CdF₂(110) surface (space group P4₂/mnm), slab thickness = 18.1 Å by r²SCAN+SOC -> VBM depth below vacuum 8.26 eV [measured: CdF2 (Fm-3m): ionisation energy = 11.7 eV (photoemission threshold, Ar-sputtered and annealed surface, UPS)]
BiCa₂Na₃O₆(001) surface (space group Fddd), slab thickness = 5.0 Å by DFT-LDA -> VBM depth below vacuum 3.76 eV
BiTeS(001) surface (space group C2/m), slab thickness = 16.9 Å by GGA-PBEsol -> VBM depth below vacuum 4.40 eV
TiZrI₄ (space group Cm), freestanding sheet, 1L nanosheet by HSE06+D3 -> VBM depth below vacuum 4.40 eV
Al₂O₃(010) surface (space group P2₁/c), slab thickness = 6.0 Å by rSCAN -> VBM depth below vacuum 7.93 eV
BaKSb(110) surface (space group F4̄3m), slab thickness = 11.5 Å by LAK -> VBM depth below vacuum 3.16 eV
ilmenite-type ZnSiO₃(112̄0) surface, slab thickness = 4.8 Å by r²SCAN -> VBM depth below vacuum 7.17 eV
SiAs, neutral vacant Si site (VSi) (site 3 of 3) in a sheet, 36 atoms/cell by r²SCAN+D4 -> VBM depth below vacuum 5.25 eV
Ga₂In₂Se₃Te, neutral vacant Se site (VSe) (site 3 of 3) in a sheet, 32 atoms/cell by HSE (remark: doubtful) -> VBM depth below vacuum 5.88 eV
ZnHgSe₂, film with its surfaces parallel to the (100) planes, approximately 11 Å in thickness, {10-10}-oriented in the parent hexagonal frame, tellurium in place of the outermost selenium by PBEsol+D3(BJ) -> VBM depth below vacuum 4.79 eV
VLiSi₂O₆ pyroxene(110) surface, slab thickness = 12.5 Å by HISS (remark: doubtful: this k-mesh is coarse for a metal) -> VBM depth below vacuum 7.23 eV
Sb₆S₄Te₅ (space group Cm), freestanding sheet, layer count 2 by HSE06+D3(BJ) (remark: doubtful) -> VBM depth below vacuum 5.09 eV
RaSb2O6 (space group P-31m), (11-20) surface, 8.0 Å film by r²SCAN -> VBM depth below vacuum 7.11 eV
ZnBeS₂, film with its surfaces parallel to the (010) planes, thickness ≈ 7 Å, indexed as {110} in the underlying cubic cell, Te substituted for the outermost S by r²SCAN -> VBM depth below vacuum 5.39 eV
fluorite-type BaF₂(110) surface, slab thickness = 6.5 Å by HSE -> VBM depth below vacuum 7.59 eV
TaN (space group I41md), (110) surface, 5.1 Å film by r²SCAN -> VBM depth below vacuum 3.23 eV
LaPtI, Te substituting for I in a sheet, 1 in 8 by r²SCAN+D3(BJ) (remark: doubtful) -> VBM depth below vacuum 4.92 eV
HfO₂(100) surface (space group Pmn2₁), slab thickness = 5.1 Å by MS1 -> VBM depth below vacuum 5.22 eV
AlKFr₂Cl₆(110) surface (space group Fm3̄m), slab thickness = 7.5 Å by HSE -> VBM depth below vacuum 7.09 eV
SnS(001) surface (space group P2₁2₁2₁), slab thickness = 13.9 Å by GGA-PBEsol (remark: doubtful: the cells may differ in a second way, such as a distortion that only some of them made, so their differences needn't come from the stated change) -> VBM depth below vacuum 4.65 eV [measured: SnS (Pnma): ionisation energy = 4.71 eV (single crystal, 300 K, XPS)]
Pb₂MgS₃(010) surface (space group Immm), slab thickness = 11.5 Å by DFT-LDA -> VBM depth below vacuum 4.53 eV
rutile SnO2 (space group P42/mnm), (101) surface, 10.7 Å film by GGA-PBEsol -> VBM depth below vacuum 7.30 eV [measured: SnO2 (rutile, P42/mnm): ionisation energy = 8.5 eV]
RbSrCl3 (space group Pnma), (001) surface, 7.6 Å film by HISS -> VBM depth below vacuum 8.11 eV
Sn₃S₄Se₂ (space group C2/m), freestanding sheet, layer count 2 by DFT-LDA -> VBM depth below vacuum 6.31 eV